Compound; Symmetry; System; experimental value; Method; Remark; Result
lanthanum lutetium oxide; -; (11-20) surface slab, ~8 Å thick, indexed on the ordered crystal's axes; -; DFT-PBE; -; EA 1.38 eV
ZrHfH4; Imma; O_i^{×} center, 24-site supercell; -; DFT (r2SCAN); -; max. displacement of host atoms 2.282 Å
HfGeTe4; Cmc21; (110) slab, t_film = 11.5 Å; -; vdW-DF-cx; -; EA 4.25 eV
K2ClBr; R-3m; (11-20) slab, t_film = 4.5 Å; -; HSE06@PBE; -; valence band maximum below the vacuum level 6.76 eV
Zn2CdMg2S5; R3m; -; -; r²SCAN+SOC; -; harmonic mean of the directional hole effective masses 0.758 mₑ
HfGeO4; I41/a; Al substituting for Ge, 1 in 4; -; DFT (LDA); -; "net spin magnetization integrated over the cell 0.996 Bohr magnetons; maximum spin magnetic moment on a single atom 0.120 Bohr magnetons"
Ca2SbBr; P-6m2; (11-20) surface, 10.6 Å film; -; DFT-PBEsol; -; valence band maximum below the vacuum level 4.45 eV
Pt3SSe5; -; V_Pt^{×} center (next to 2 S and 4 Se) in a sheet, 27-atom supercell, elemental reference states; -; DFT-PBE; doubtful: it includes the strain energy of another functional's geometry; formation energy 2.84 eV
alpha-alumina; R-3c; (0001) slab, t_film = 4.4 Å; bulk Al2O3 (R-3c): band gap 8.8 eV; HSE06@PBE; -; calculated band gap 5.04 eV
titanium nitride; -; -; -; PW91; -; density of electronic states g(E) within roughly 0.4 eV on either side of the Fermi level 0.415 states/eV per atom
AlInCdO4; Imma; -; -; HSE06@PBE; -; calculated band gap 2.83 eV
TiZr3N2; Amm2; (010) slab, t_film = 7.7 Å; -; DFT-PBE; -; density of electronic states g(E) within roughly 0.2 eV on either side of the Fermi level 0.913 states/eV per atom